First-principles data

lead iron tantalate [P4/mmm] by PET-OMat-S (machine-learned potential) (remark: without LO-TO splitting) -> ω_max(Γ) 703 cm-1
1T-platinum ditelluride, +1% biaxial strain in the (10-10) plane by rev-vdW-DF2 (remark: without LO-TO splitting) -> ω_max(Γ) 164 cm-1
Ga2AlN3 [P3m1] by PBEsol (remark: without LO-TO splitting) -> ω_max(Γ) 746 cm-1
MgRuO3 [C2/c] by MACE-MPA-0 (machine-learned potential) (remark: without LO-TO splitting) -> ω_max(Γ) 604 cm-1
HfTiN2 [P4/mmm] by PBEsol (remark: without LO-TO splitting) -> ω_max(Γ) 575 cm-1
Al7Ge2Si7 [P3m1] by MACE-MPA-0 (machine-learned potential) (remark: without LO-TO splitting) -> ω_max(Γ) 415 cm-1
indium monotelluride [Fm-3m], at 2 GPa by LDA (remark: without LO-TO splitting) -> ω_max(Γ) 103 cm-1
molybdenum phosphide [P-6m2], -2.4% uniaxial strain along [0001], other dimensions held by PBEsol (remark: without LO-TO splitting) -> ω_max(Γ) 432 cm-1 [lab value: unstrained MoP (P-6m2): highest zone-centre phonon 409 cm⁻¹ (single crystal, Raman at room temperature)]